Computed values

Task: estimate the SG4 result for HfWSe4 [P2/m].
Answer: computed energy gap 0.00 eV

Q: What does HSE06 give for C4H7BrINTe2 [Cc] (+2% uniaxial strain along [001], other dimensions held) (remark: doubtful: a control may not isolate what it is meant to, or may not be quite as described)?
A: The computed energy gap is 2.79 eV.

Task: estimate the HSE06 result for MgSnF<sub>6</sub> [R-3, No. 148].
Answer: computed energy gap 7.62 eV

Task: estimate the DSH result for C<sub>10</sub>H<sub>8</sub>N<sub>2</sub>S<sub>2</sub> [P2<sub>1</sub>/c, No. 14] (under 4.5 GPa pressure).
Answer: computed energy gap 4.10 eV

Q: What does LDA give for Al [P6/mmm]?
A: The computed energy gap is 0.00 eV.
Experiment gives Al (Fm-3m) a band gap of 0 eV (a metal, no gap).

Q: What does LC-ωPBE give for GeCl3F3Si [C2/m] (at 2 GPa)?
A: The computed energy gap is 11.93 eV.

Task: estimate the HSE06 result for Sc<sub>2</sub>GaF<sub>9</sub> [P-3m1, No. 164] (uniaxially strained by -3.6% along [0001]).
Answer: computed energy gap 9.03 eV

Task: estimate the HSE06 result for Sc<sub>2</sub>Te<sub>3</sub> [Fddd, No. 70] (under 1.5 GPa pressure).
Answer: computed energy gap 0.50 eV

Task: estimate the HSE06 result for TaNbB<sub>4</sub> [Pmmm, No. 47].
Answer: computed energy gap 0.00 eV

Task: estimate the MN12-SX result for YAu<sub>2</sub>Cu<sub>3</sub>O<sub>6</sub> [C2/m, No. 12].
Answer: computed energy gap 1.56 eV

Q: What does mBEEF give for C2H6Cl2STe [P21]?
A: The computed energy gap is 2.66 eV.

Q: What does r2SCAN+rVV10 give for Al<sub>2</sub>Si<sub>2</sub>TeSe [P2/m, No. 10]?
A: The computed energy gap is 1.25 eV.

Task: estimate the HSE06+D3 result for orthorhombic Sb2Se3 [Pnma] (+4.5% shear strain between [001] and [010]).
Answer: computed energy gap 1.44 eV
In the lab, unstrained Sb2Se3 (orthorhombic, Pnma) shows a band gap of 1.2 eV (0 K, approximate).

Q: What does HSE06 give for Pt<sub>2</sub>NiAl<sub>3</sub> [P-4m2, No. 115] (under 4 GPa pressure)?
A: The computed energy gap is 0.00 eV.

Q: What does HSE06+D3(BJ) give for C<sub>10</sub>H<sub>20</sub>MgO<sub>12</sub> [P-1, No. 2] (under 1.5 GPa pressure)?
A: The computed energy gap is 4.20 eV.

Task: estimate the B1WC result for InGeP [P3m1, No. 156].
Answer: computed energy gap 0.66 eV

Q: What does LDA give for HfTa<sub>3</sub>Si<sub>2</sub>C<sub>6</sub> [P3m1, No. 156]?
A: The computed energy gap is 0.00 eV.

Task: estimate the LDA result for rutile TaO<sub>2</sub> [P4<sub>2</sub>/mnm, No. 136] (ε<sub>biax</sub> = -2.4% in the (110) plane).
Answer: computed energy gap 0.00 eV
In the lab, TaO2 (P42/mnm) shows a band gap of 0.3 eV (film, spectroscopic ellipsometry).

Task: estimate the HSEsol result for simple cubic As.
Answer: computed energy gap 0.00 eV
In experiments on As (grey amorphous), the band gap is 1.2 eV (300 K).

Task: estimate the HSE06 result for Ga<sub>4</sub>AlBP<sub>4</sub>Sb<sub>2</sub> [Cm, No. 8].
Answer: computed energy gap 1.49 eV

Q: What does HSE06+D3(BJ) give for C<sub>6</sub>H<sub>11</sub>NO<sub>2</sub> [P-1, No. 2] (uniaxially strained by +1% along [010]) (remark: doubtful: a label or description may not fit the structure that was computed)?
A: The computed energy gap is 6.57 eV.

Q: What does HSE06 give for W<sub>2</sub>CoPd<sub>2</sub>Si<sub>4</sub> [P3m1, No. 156]?
A: The computed energy gap is 0.00 eV.

Task: estimate the HSE06 result for Zr5Cd2C3 [R-3m].
Answer: computed energy gap 0.00 eV

Q: What does HSEsol give for Ga<sub>8</sub>N<sub>4</sub>P<sub>2</sub>SbAs [Cm, No. 8]?
A: The computed energy gap is 0.00 eV.

Q: What does HSE06 give for BeHgSiSe4 [I-4]?
A: The computed energy gap is 2.22 eV.

Task: estimate the HSE06 result for ZrCdAl<sub>2</sub> [P4/mmm, No. 123] (cell parameters taken from ZrGaAl<sub>2</sub>).
Answer: computed energy gap 0.00 eV

Task: estimate the PBEsol result for CuCoSnSe<sub>4</sub> [Imma, No. 74] (ε<sub>biax</sub> = +1% in the (001) plane).
Answer: computed energy gap 0.00 eV

Task: estimate the HSE06 result for β-Li<sub>3</sub>PO<sub>4</sub> (uniaxially strained by -3% along [100], zero transverse strain).
Answer: computed energy gap 8.03 eV
In experiments on unstrained Li3PO4 (Pnma), the optical gap is 8.37 eV (single crystal, 78 K, optical absorption edge at K = 100 cm-1).

Q: What does HSE06 give for InAl<sub>4</sub>As<sub>4</sub>Sb [I-4m2, No. 119] (+2.4% biaxial strain in (001), no Poisson relaxation)?
A: The computed energy gap is 1.47 eV.

Task: estimate the r2SCAN+SOC result for ScPtCuTl [F-43m, No. 216].
Answer: computed energy gap 0.00 eV

Task: estimate the PBEsol result for Mo3S4 [R-3] (at 6 GPa).
Answer: computed energy gap 0.00 eV
As measured, Mo3S4 (Mo6PbS8 type, R-3) at ambient pressure has a band gap of 0 eV (a metal, no gap).

Task: estimate the r2SCAN result for tetragonal LaVO4 [I41/amd].
Answer: computed energy gap 3.41 eV
When LaVO4 (monoclinic monazite, P21/c) is measured, the band gap is 3.4 eV (powder, 300 K, diffuse reflectance).